{"compound": "trigonal MoSiC2", "space_group": "P3m1, trigonal", "method": "r2SCAN", "average volume per atom [A^3/atom]": 11.5}
{"compound": "hexagonal Ti4ZnGeC2", "space_group": "P-6m2, hexagonal", "system": "biaxially strained by +2% in the (10-10) plane", "method": "PBE", "DOS within ~0.2 eV of EF [states/eV per atom]": 0.500, "energy difference ΔE with respect to the unstrained lattice [meV per atom]": 9.307, "mean in-plane stress σ∥ (positive = tensile) [GPa]": 5.474}
{"compound": "tetragonal SmPtGa3", "space_group": "I-4m2, tetragonal", "method": "PBE", "average volume per atom [A^3/atom]": 19.7}
{"compound": "La2In", "space_group": "P63/mmc", "method": "PBEsol", "average volume per atom [A^3/atom]": 31.0}
{"compound": "tetragonal B12PbSn", "space_group": "P4/mmm, tetragonal", "system": "P = 6 GPa", "method": "PW91", "remark": "doubtful", "CBM effective mass [m_0]": 0.26}
{"compound": "monoclinic ordered GeS0.25Se0.25Te0.5", "space_group": "Pm, monoclinic", "system": "+2.25% shear deformation between [100] and [010]", "method": "rev-vdW-DF2", "mean nearest-neighbor separation [angstrom]": 2.624, "smallest first-neighbour distance of germanium [angstrom]": 2.418, "maximum first-shell bond length around germanium [angstrom]": 2.783}
{"compound": "SnSi2Ge3", "space_group": "C222", "system": "-2% biaxial strain in the (001) plane", "method": "PET-OMat-S (machine-learned potential)", "average volume per atom [A^3/atom]": 23.7}
{"compound": "Cd3Y2Al3", "space_group": "P-6m2", "method": "LDA", "remark": "doubtful: it includes the strain energy of another functional's geometry", "E_form [eV/atom]": 0.04}
{"compound": "hexagonal hafnium carbide (HfC)", "space_group": "P6_3mc, hexagonal", "method": "PBE", "E_form [eV/atom]": -0.46, "expt.": "HfC (Fm-3m): formation enthalpy -52.3 kcal/mol (298 K)"}
{"compound": "monoclinic NbWS4", "space_group": "Cm, monoclinic", "method": "LDA", "remark": "doubtful: it includes the strain energy of another functional's geometry", "E_form [eV/atom]": -1.22}
{"compound": "TlGaSSe", "system": "sheet", "method": "PBE", "min. optical phonon freq. at Γ (imag. as negative) [cm⁻¹]": 38.87}
{"compound": "WC-type tantalum arsenide", "method": "WC", "DOS within ~0.2 eV of EF [states/eV per atom]": 0.144}
{"compound": "orthorhombic Ag2CuSn", "space_group": "Pmn2_1, orthorhombic", "system": "(001) biaxial strain, ε∥ = -1.5%, ε⊥ = 0", "method": "r2SCAN", "mean nearest-neighbor separation [angstrom]": 2.798, "smallest first-neighbour distance of silver [angstrom]": 2.790, "maximum first-shell bond length around silver [angstrom]": 2.984}
{"compound": "tetragonal Be3ZnO4", "space_group": "I-42m, tetragonal", "system": "(001) biaxial strain, ε∥ = +1.5%, ε⊥ = 0", "method": "PET-MAD-S 1.6 (machine-learned potential)", "energy difference ΔE with respect to the unstrained lattice [meV per atom]": 4.669, "mean in-plane stress σ∥ (positive = tensile) [GPa]": 6.131}
{"compound": "indium nitride (InN)", "method": "SCAN", "remark": "doubtful: the gap is so narrow that the bands may be crossed or inverted", "calculated minimum vertical band gap [eV]": 0.023, "expt.": "band gap 0.7 eV (photoluminescence)"}
{"compound": "tetragonal CdPb3O4", "space_group": "P4mm, tetragonal", "method": "PBE+D3(BJ)", "ρ [g/cm³]": 8.703, "mean nearest-neighbor separation [angstrom]": 2.309, "lattice parameter along the a axis [angstrom]": 4.166, "unit-cell parameter c [angstrom]": 8.773, "⟨dNN⟩ (Pb site, 4-fold coordination) [angstrom]": 2.371}
{"compound": "tetragonal YInN2", "space_group": "I4_1/amd, tetragonal", "method": "PBE", "ρ [g/cm³]": 6.894, "mean nearest-neighbor separation [angstrom]": 2.323, "lattice parameter along the a axis [angstrom]": 4.886, "unit-cell parameter c [angstrom]": 9.351, "⟨dNN⟩ (In site, 6-fold coordination) [angstrom]": 2.398}
{"compound": "Al2NP", "space_group": "R3m", "system": "+1.5% biaxial strain in the (0001) plane", "method": "MACE-MPA-0 (machine-learned potential)", "remark": "without LO-TO splitting", "highest Γ-point phonon frequency [cm⁻¹]": 642}
{"compound": "monoclinic Ni4SiTi3", "space_group": "Pm, monoclinic", "method": "PET-OMat-S (machine-learned potential)", "GH [GPa]": 54.25, "Young's modulus (Voigt–Reuss–Hill average) [GPa]": 146.4, "Poisson's ratio (Voigt–Reuss–Hill average)": 0.349, "longitudinal acoustic velocity (polycrystalline average) [km s⁻¹]": 6.007, "polycrystalline transverse sound velocity [km s⁻¹]": 2.890, "elastic Debye temperature θD [K]": 411.5}
{"compound": "trigonal ordered RuSe1.5Te0.5", "space_group": "P3m1, trigonal", "method": "PET-OMAD-S (machine-learned potential)", "remark": "doubtful: it includes the strain energy of another functional's geometry", "E_form [eV/atom]": -0.10}
{"compound": "rhombohedral Hf2Zr3CN4", "space_group": "R-3m, rhombohedral", "system": "biaxially strained by +1% in the (0001) plane", "method": "r2SCAN", "average volume per atom [A^3/atom]": 12.2}
{"compound": "orthorhombic MgFeF4", "space_group": "Cmmm, orthorhombic", "system": "uniaxial [001] strain of -0.75%", "method": "PBEsol", "maximum first-shell bond length around iron [angstrom]": 2.084, "mean transverse strain ε_trans [%]": 0.254}
{"compound": "trigonal ordered Ga0.5Sc0.5N", "space_group": "P3m1, trigonal", "method": "r2SCAN", "calculated VBM–CBM gap [eV]": 2.55}
{"compound": "monoclinic ZrSn3O8", "space_group": "P2, monoclinic", "method": "PBE", "remark": "doubtful", "hole effective mass (harmonic mean over directions) [m_0]": 3.071}
{"compound": "In5NAs4", "space_group": "I-4m2", "method": "r2SCAN", "average volume per atom [A^3/atom]": 25.4}
{"compound": "Zr2MoN3", "space_group": "Immm", "method": "PBE", "ρ [g/cm³]": 7.725, "mean nearest-neighbor separation [angstrom]": 2.236, "lattice parameter along the a axis [angstrom]": 3.177, "lattice constant b [angstrom]": 4.521, "unit-cell parameter c [angstrom]": 9.590, "⟨dNN⟩ (Zr site, 6-fold coordination) [angstrom]": 2.251}
{"compound": "tin selenide (SnSe)", "system": "two-dimensional structure, in-plane εxx = εyy = +4.5%", "method": "PBE", "ionisation energy [eV]": 5.07}
{"compound": "SnOS", "space_group": "P213", "system": "+3% uniaxial strain along [110], other dimensions held", "method": "r2SCAN", "calculated minimum vertical band gap [eV]": 0.399}
{"compound": "BeZnSeTe", "space_group": "Pmm2", "system": "+3.6% biaxial strain in the (100) plane", "method": "LDA", "calculated minimum vertical band gap [eV]": 0.938}
{"compound": "rhombohedral SnSi13", "space_group": "R3, rhombohedral", "system": "cell parameters taken from GeSi13", "method": "HSE03", "calculated minimum vertical band gap [eV]": 1.803}
{"compound": "rhombohedral BiGaS3", "space_group": "R3c, rhombohedral", "system": "cell parameters taken from BiInS3", "method": "PBE0@PBE", "calculated VBM–CBM gap [eV]": 1.67}
{"compound": "orthorhombic Li2SbNbO6", "space_group": "Amm2, orthorhombic", "method": "AM05", "average volume per atom [A^3/atom]": 14.7}